NdZnGa3 (space group I4mm, tetragonal); r²SCAN; formation energy per atom: -0.5 eV/atom
GaGeO3 (space group P-31m, trigonal); r2SCANh; formation energy per atom: -1.8 eV/atom
Zr3Tc2Ga (space group P-3m1, trigonal); r²SCAN; formation energy per atom: -0.5 eV/atom
NiZnAl4 (space group I4/mcm, tetragonal); r²SCAN; formation energy per atom: -0.2 eV/atom
hafnium nitride (HfN) (space group P63/mmc, hexagonal); r²SCAN; formation energy per atom: -1.9 eV/atom [experiment: HfN (NaCl type, Fm-3m): formation enthalpy = -369.4 kJ/mol]
ThRu2Si2 (space group I4/mmm, tetragonal); r²SCAN; formation energy per atom: -1.0 eV/atom
AlGeTe (space group R-3m, rhombohedral); r2SCAN+D4; formation energy per atom: -0.3 eV/atom
zinc manganite (ZnMn2O4) (space group I41/amd, tetragonal); r²SCAN; formation energy per atom: -2.0 eV/atom [experiment: formation enthalpy = -1337 kJ/mol (hetaerolite, 298.15 K)]
Sc5Sb3 (space group P63/mcm, hexagonal); r²SCAN; formation energy per atom: -1.0 eV/atom [experiment: Sc5Sb3 (Pnma): formation enthalpy = -763.2 kJ/mol (powder, 298 K, high-temperature direct synthesis calorimetry)]
bismuthinite (bismuth sulfide), spin-restricted; r2SCAN+rVV10; formation energy per atom: -0.4 eV/atom [experiment: Bi2S3 (orthorhombic, Pnma): formation enthalpy = -143.1 kJ/mol, or -0.2966 eV/atom (298 K)]
Sr3GeBr2 (space group C2/m, monoclinic); HSE; formation energy per atom: -1.5 eV/atom
barium hexafluorostannate (BaSnF6) (space group R-3, rhombohedral); r2SCAN+rVV10; formation energy per atom: -3.4 eV/atom
Tl3VSe4 (space group I-43m, cubic); r2SCAN+rVV10; formation energy per atom: -0.6 eV/atom
Ca2AlF7 (space group Pnma, orthorhombic); r2SCAN+rVV10; formation energy per atom: -4.1 eV/atom
Zr3Mn4Si4 (space group Immm); r²SCAN; formation energy per atom: -0.7 eV/atom
CuCd2AlS4 (space group I-4, tetragonal); r²SCAN; formation energy per atom: -0.9 eV/atom